Formula  Space group  Case  Functional  Remark  Result  expt.
tetragonal Nb₂Pb  I4/mmm  -  PBEsol+SOC  -  volume per atom 19.3 A^3/atom  -
rhombohedral GaAuBi₂  R3m  external pressure of 6 GPa  DFT-r2SCAN  -  computed energy gap 0.00 eV  -
β-HgS  -  under +3.6% shear between [110] and [001]  Stillinger-Weber (force field)  -  strain energy 3.018 meV atom⁻¹; shearing stress 1.070 GPa  -
cubic MgHfPtZn  F-43m  biaxially strained by +0.75% in the (001) plane  HSE12s  -  volume per atom 17.1 A^3/atom  -
tetragonal PtZnAu₂  I4/mmm  -  DFT-PBEsol  -  compression modulus 173 GPa  -
trigonal In₃Ga₃P₄Sb₂  P3m1  under +4.5% shear between [11-20] and [1-100]  r²SCAN+rVV10  -  strain energy 5.986 meV atom⁻¹; shearing stress 1.503 GPa  -
cubic Ir₄N  Pm-3m  -  optB86b-vdW  -  heat of formation 0.77 eV per atom  -
cubic Fr₂AgBiCl₆  Fm-3m  -  r²SCAN+D3(BJ)-ATM  -  static dielectric constant 9.9  -
Sn4SSeTe2  R-3m  at 3 GPa  DFT (LDA)  -  volume per atom 25.9 A^3/atom  -
orthorhombic MgHfO₃  Cmcm  -  DFT-r2SCAN  -  mass density 7.529 g/cc; ⟨dNN⟩ 2.065 Å; cell parameter a 3.026 Å; lattice parameter b 9.707 Å; c-axis lattice parameter 7.532 Å; average nearest-neighbor distance around Mg (CN = 8) 2.352 Å  -
YCd2SbO6  R3  -  DFT-HSE06  -  computed direct gap Eg,dir 3.539 eV  -
hexagonal ScInS₂  P6₃/mmc  -  DFT-r2SCAN  -  lowest zone-center optical phonon frequency (negative if imaginary) 30.63 1/cm  -
hexagonal Ni₂B  P6₃/mmc  -  DFT (LDA)  -  volume per atom 8.7 A^3/atom  Ni2B (I4/mcm): volume = 8.82 Å³/atom (diffraction)
tetragonal Sr₂MgAg  P4mm  -  OFR2  -  heat of formation -0.08 eV per atom  -
trigonal RbMgSbI₆  P312  external pressure of 4 GPa  RS-DDH  -  computed energy gap 3.24 eV  -
rhombohedral Cs₃Li₃As₂  R-3m  -  r²SCAN+D3(BJ)-ATM  -  harmonic average of the effective mass of holes over crystal directions 1.927 mₑ  -
trigonal NaHf₂N₃  P-3m1  -  DFT-PBEsol  -  heat of formation -1.61 eV per atom  -
tetragonal Zn₂ScPd₃  P4/mmm  -  BEEF-vdW  -  volume per atom 16.0 A^3/atom  -
tetragonal CdZnO₂  P-4m2  -  DFT-PBEsol  -  single-crystal elastic constant C44 35.90 GPa; Poisson's ratio (Hill) 0.406; longitudinal wave speed cL in a polycrystal 4.993 km/s; polycrystalline shear wave velocity 1.987 km/s; ΘD (elastic) 278.8 K  -
orthorhombic Rb₂Li₂CaZnSe₄  C222  -  DFT-r2SCAN  -  harmonic average of the effective mass of holes over crystal directions 0.999 mₑ  -
rhombohedral Ca₂Cd₂ZnTe₅  R3m  -  DFT-r2SCAN  -  volume per atom 37.2 A^3/atom  -
orthorhombic Zn₂SiO₄  Cmmm  -  DFT-r2SCAN  -  volume per atom 9.6 A^3/atom  Zn2SiO4 (R-3): volume = 12.46 Å³/atom (diffraction)
bixbyite In2O3  Ia-3  -1.5% biaxial strain in the (111) plane  PET-MAD-S 1.6+D3(BJ) (machine-learned potential)  -  volume per atom 12.8 A^3/atom  unstrained In2O3 (Ia-3): volume = 12.94 Å³/atom (diffraction)
monoclinic CoNi₃Pd₂  P2/m  -  HISS  doubtful: the cell isn't fully relaxed  average DOS within approximately ±0.2 eV of the Fermi level 0.251 states/eV per atom; spin polarization P close to the Fermi level -29.99 %; highest spin moment of any atom 2.319 Bohr magnetons  -